Simulation summary

With SCAN, we obtain for orthorhombic NbMoC2 in Pmm2, orthorhombic a computed energy band gap of 0.0 eV.

Calculations on TlInPAs in Pmm2 with DFT (PBE) yield a bulk modulus B of 47 GPa.

Calculations on monoclinic Hf5NbC6 in C2/m, monoclinic ((001)-plane biaxial strain: -1%) with DFT (r2SCAN) yield a longest C–X distance (X = first-shell neighbor) of 2.320 Å and an out-of-plane strain normal to (001) of 0.489 %.

With PBE+rVV10L, we obtain for Pb2LuNbO6 in Fm-3m an effective mass of electrons of 0.27 m_0.

With DFT (PBEsol), we obtain for orthorhombic Ga4Sb3Bi in Pmm2, orthorhombic (with the lattice vectors of In4Sb3Bi) a mean nearest-neighbour (NN) spacing of 2.830 Å and an average of the 4 shortest interatomic distances from the Ga site of 2.846 Å.

With DFT (PBEsol), we obtain for monoclinic MnNbSn2 in P21, monoclinic an atomic volume of 19 Å^3/atom.

Calculations on tetragonal Ti2CN in P4/mmm, tetragonal with PET-MAD-S 1.6 (machine-learned potential) yield an atomic volume of 10 Å^3/atom.

With DFT (r2SCAN), we obtain for trigonal MgHgZn2S4 in P3m1, trigonal (30% unlike-species pairs, P3m1 ordering) a theoretical density of 4.598 g/cm3, a mean nearest-neighbour (NN) spacing of 2.381 Å, a lattice parameter along the a axis of 3.939 Å and a unit cell dimension c of 26.01 Å.

With DFT (PBEsol), we obtain for Ge3As4 in I-43d (+1.6% biaxial strain in the (001) plane) a minimum optical phonon frequency ω_min at the Γ point (imaginary modes negative) of 39.26 cm-1.

Experiment gives Mg2Ge (Fm-3m) a smallest direct gap of 1.64 eV. With DFT (r2SCAN), we obtain for cubic Mg2Ge a computed minimum vertical band gap of 1.697 eV.

With PET-OMat-S (machine-learned potential), we obtain for orthorhombic Ru3Cu in Pmm2, orthorhombic a minimum optical phonon frequency ω_min at the Γ point (imaginary modes negative) of 107.5 cm-1.

With MACE-MPA-0 (machine-learned potential), we obtain for tetragonal CuCo7 in P4/mmm, tetragonal ((001)-plane biaxial strain: -0.5%) a total energy per atom referenced to zero strain of 0.419 meV per atom and an average in-plane stress (tensile positive) of -1.234 GPa.

With Stillinger-Weber (force field), we obtain for Zn5S3SeTe in Imm2 an atomic volume of 22 Å^3/atom.

Calculations on stannite-type Cu2HgSiTe4 ((001)-plane biaxial strain: -3.6%) with DFT (PBEsol) (remark: without LO-TO splitting) yield a maximum zone-center phonon frequency (no LO-TO splitting) of 366 cm-1.

With DFT (PBE), we obtain for cubic Ba2ZrTiO6 in Fm-3m, cubic (at a pressure of 2.5 GPa) a minimum optical phonon frequency ω_min at the Γ point (imaginary modes negative) of 114.2 cm-1, a mean high-frequency relative permittivity of 5.623, a n_avg (long-wavelength limit, mean over directions) of 2.371 and a birefringence n_∥ − n_⊥ relative to the optic axis of 0.000.

With rev-vdW-DF2, we obtain for W2Mo2SeTe7 in Pm an E_form of -0.2 eV per atom.

With MACE-MPA-0 (machine-learned potential), we obtain for monoclinic Ga3AlAs4 in Cm, monoclinic ((001)-plane biaxial strain: -1%) an atomic volume of 23 Å^3/atom.

Calculations on tetragonal NaTiAs in P4/nmm, tetragonal with DFT (PBEsol) yield an E_form of -0.6 eV per atom.

With DFT (PBE), we obtain for orthorhombic V2NbMoO8 in Cmmm, orthorhombic a density of states N(E) averaged over approximately E_F ± 0.4 eV of 0.456 states/eV per atom, a DOS spin polarization near E_F of 54.68 % and a max. atomic spin moment m_s of 1.500 Bohr magnetons.

With PBE0@PBE, we obtain for a 2D sheet of TlI a computed energy band gap of 4.1 eV.

With DFT (r2SCAN), we obtain for cubic Ba4Bi3 in I-43d, cubic ((111)-plane biaxial strain: -1.5%) (remark: doubtful) a density of states N(E) averaged over approximately E_F ± 0.4 eV of 0.621 states/eV per atom.

Calculations on rhombohedral Hf4ZrCN4 in R3m, rhombohedral (-1.2% axial strain in the [1-100] direction) with DFT (PBE) yield a density of states N(E) averaged over approximately E_F ± 0.2 eV of 0.310 states/eV per atom, a total energy per atom referenced to zero strain of 2.043 meV per atom and a uniaxial stress σ (positive in tension) of -4.467 GPa.

With PET-OMat-S (machine-learned potential), we obtain for rhombohedral TaSiC2 in R3m, rhombohedral (with the lattice vectors of TiSiC2) a C44 of 50.72 GPa, a ν (Hill average) of 0.337, an aggregate compressional wave velocity V_P of 6.438 km/s, a transverse elastic wave velocity in the polycrystal of 3.195 km/s and a θ_D from elastic constants of 467.2 K.

With DFT (PBE), we obtain for trigonal SnSi3 in P3m1, trigonal (with the lattice vectors of GeSi3) a density of states N(E) averaged over approximately E_F ± 0.2 eV of 0.103 states/eV per atom, a Voigt–Reuss–Hill shear modulus of 39.37 GPa, a Young's modulus E in the Hill approximation of 105.8 GPa, a C11 of 165.3 GPa, a C12 of 98.13 GPa and a C13 of 66.91 GPa.

Calculations on cubic LiCaTiH6 in F-43m, cubic (with the lattice vectors of LiSrTiH6) with DFT (PBE) yield a mean nearest-neighbour (NN) spacing of 1.970 Å and an average of the 12 shortest interatomic distances from the Ca site of 2.713 Å.

Calculations on monoclinic Al3B5N4As4 in Cm, monoclinic with DFT (PBE) (remark: doubtful: the average over energy may be far from the value at the Fermi level itself, and can even change the other way) yield a density of states N(E) averaged over approximately E_F ± 0.4 eV of 0.133 states/eV per atom.

Calculations on orthorhombic FeCoNi2 in Pmm2, orthorhombic with DFT (PBEsol) yield an E_form of -0.1 eV per atom.

Calculations on orthorhombic ZrTaGe2 in Pmmm, orthorhombic with MS2 (remark: doubtful: the average over energy may be far from the value at the Fermi level itself, and can even change the other way) yield a density of states N(E) averaged over approximately E_F ± 0.2 eV of 0.510 states/eV per atom.

In experiments on unstrained PbO (P4/nmm), the smallest direct gap is 2.84 eV (300 K, optical absorption). Calculations on alpha-PbO ((001)-plane biaxial strain: -1.5%) with r2SCAN+D3(BJ) yield a computed minimum vertical band gap of 2.628 eV.

With PBE+D3(BJ), we obtain for CuScPCl in R3m (on the lattice of CuScAsCl) a computed energy band gap of 0.0 eV.

With DFT (PBEsol), we obtain for rutile MnF2 in P42/mnm, tetragonal ((001)-plane biaxial strain: +3.6%) (remark: not the ground state) a net spin moment of 1.7 μ_B/atom.

Calculations on La2Co2Cd in P4/mbm with DFT (PBE) yield a lattice parameter along the a axis of 7.460 Å and a unit cell dimension c of 4.055 Å.